| compound | symmetry | system | functional | remark | result | expt. |
|---|---|---|---|---|---|---|
| monoclinic Ge7Si5 | #6 | - | MS-PBEl | doubtful | electron effective mass 0.28 m_e | - |
| rhombohedral ScGe2BiTe5 | #160 | - | rev-vdW-DF2 | - | volume 30.3 Å³/atom | - |
| orthorhombic Co6CdHg2Si3 | #65 | - | GGA-PBEsol | - | volume 12.4 Å³/atom | - |
| monoclinic C6H14Cl4CoAs2 | #14 | - | SCAN+rVV10 | - | calculated band gap 2.42 eV | - |
| RbSeO2F | P21/m | -0.8% biaxial strain in the (001) plane | HSE | doubtful | electron effective mass 1.11 m_e | - |
| cubic GaFe | #221 | - | GGA-PBEsol | - | magnetocrystalline anisotropy (positive for an easy axis) 0.000 meV/atom; magnetocrystalline anisotropy per volume (positive for an easy axis) 0.000 MJ/m³; orbital moment of the most magnetic element 0.036 μB; Poisson's ratio (Hill average) 0.303; longitudinal speed of sound in a polycrystal 5.993 km/s; transverse speed of sound in a polycrystal 3.185 km/s | - |
| YGaBr6 | Fm-3m | - | GGA-PBEsol | - | electron effective mass 0.24 m_e | - |
| trigonal ordered Ba1.5Sr0.5PbO3 | #164 | - | HSE | - | formation energy -2.10 eV/atom | - |
| tetragonal ZrPdAg | #107 | - | GGA-PBEsol | - | density of states within about 0.2 eV of the Fermi level 0.472 states/eV per atom; mean Fermi velocity 4.518 10⁵ m/s; shear modulus (Hill average) 51.02 GPa; Young's modulus (Hill average) 137.5 GPa; elastic constant C11 182.9 GPa; elastic constant C12 154.7 GPa | - |
| NiCo2HfO6 | R3 | +1.6% biaxial strain in the (0001) plane | r²SCAN | - | volume 10.2 Å³/atom | - |
| tetragonal K2SnBr6 | #87 | - | LDA | doubtful | hole mass (harmonic mean over directions) 1.313 m_e | - |
| anatase TiO2 | I41/amd | -2% biaxial strain in the (001) plane | GGA-PBEsol | - | volume 11.3 Å³/atom | unstrained TiO2 (I41/amd): volume 11.36 Å³/atom (diffraction) |
| rhombohedral ordered CrTa0.5Nb0.5C2 | #160 | R3m order with 30% unlike pairs | GAM | doubtful: it includes the strain energy of another functional's geometry | energy relative to the R-3m order with 40% unlike pairs 4.199 meV/atom | - |
| MgTiO3 | R32 | R32 order with 12% unlike pairs | WC | doubtful: it includes the strain energy of another functional's geometry | formation energy -2.96 eV/atom | MgTiO3 (R-3): formation enthalpy -1570 kJ/mol (298 K, Kubaschewski's thermochemical tables) |
| trigonal NaGaW2O8 | #164 | - | HSE06+BSE | - | binding energy of the lowest direct exciton 2.148 eV; energy of the lowest bright exciton 4.194 eV; onset of strong absorption (10 per μm) 4.664 eV; reflectance at 589 nm 8.950 %; refractive index at 589 nm 1.854 | - |
| tetragonal Hg8Ag | #139 | - | GGA-PBEsol | - | density of states within about 0.2 eV of the Fermi level 0.307 states/eV per atom | - |
| orthorhombic Y2FeC | #71 | spins alternating (110) planes | LDA | doubtful: it includes the strain energy of another functional's geometry | energy relative to the ferromagnetic start 24.29 meV per Fe atom | - |
| trigonal NaCaSbCl6 | #149 | - | HSE | - | calculated band gap 4.24 eV | - |
| TiNb2AlC2 | P63/mmc | - | HISS | - | calculated band gap 0.00 eV | - |
| orthorhombic C2N2S2Se | #62 | at 1 GPa | PBE0-1/3 | - | calculated smallest direct gap 4.783 eV | - |
| CoAl6Ge2 | P-62m | P-62m order with 50% unlike pairs | HSE | - | density of states within about 0.4 eV of the Fermi level 0.170 states/eV per atom | - |
| MgCl2 | - | 2D sheet | GW (G0W0@r2SCAN) | doubtful | calculated smallest direct gap 10.05 eV | - |
| Cr3Co4Si | I4/mmm | - | PET-OMat-S (machine-learned potential) | - | shear modulus (Hill average) 111.6 GPa; Young's modulus (Hill average) 283.4 GPa; elastic constant C11 375.1 GPa; elastic constant C12 72.77 GPa; elastic constant C13 158.9 GPa; elastic constant C33 316.5 GPa | - |
| Y8ON | C2 | +1.5% biaxial strain in the (010) plane | r²SCAN | - | lattice constant a 11.89 Å; lattice constant b 5.269 Å; lattice constant c 10.70 Å; density 4.116 g/cm³; mean distance to the nearest neighbour 2.196 Å; shortest distance from N to its first shell of neighbours 2.195 Å | - |